Compound & Space group & Case & Method & Remark & Calculated lowest direct bandgap [eV] & expt. \\
\hline
orthorhombic AlAsGaN & Pmc2$_{1}$ & - & r2SCAN & doubtful: the gap is so narrow that the bands may be crossed or inverted & 0.234 & - \\
rhombohedral CdO$_{6}$SnTi$_{2}$ & R3 & [0001], [11$\bar{2}$0] shear strain component = +5.4% & HSE06 & - & 2.811 & - \\
trigonal SSeSn & P$\bar{3}$m1 & - & HSE06@PBE & - & 1.831 & - \\
monoclinic HfO$_{8}$Ti$_{3}$ & C2/m & [001], [010] shear strain component = +3.6% & revPBE & - & 1.998 & - \\
InSb3Te6 & - & sheet, on the lattice of BiSb3Te6 & HSE06 & - & 1.151 & - \\
PF4Br & P4/nmm & on the lattice of PF4I & HSE06@PBE & - & 3.605 & - \\
In$_{2}$GaAlSb$_{4}$ & Pmm2, no. 25 & - & PBE0@PBE & - & 1.537 & - \\
Se$_{2}$Sn & - & nanosheet & PBE & - & 1.092 & - \\
rhombohedral BiSbSe$_{2}$Te & R3m & - & GW (G0W0@PBE) & - & 0.381 & BiSbSe2Te (alloy, R-3m): band gap 0.16 eV (300 K, onset of infrared transmittance) \\
tetragonal BrClF$_{2}$Pb$_{2}$ & P4mm & - & optB86b-vdW & - & 2.965 & - \\
hexagonal LiNSn & P6$_{3}$mc & - & PBE+D2 & - & 1.790 & - \\
monoclinic CdO$_{6}$Sn$_{5}$ & Cm & - & PBEsol & - & 0.905 & - \\